First-principles data

r2SCAN+rVV10 run on As4Mg in P4_12_12 finished: volume = 23 Å³ per atom; vs lab value: volume 22.91 Å³/atom (diffraction)
r2SCAN+rVV10 run on Pb4Se5Tl in I4/mmm, (114) facet finished: surface formation energy = 0.4 J/m²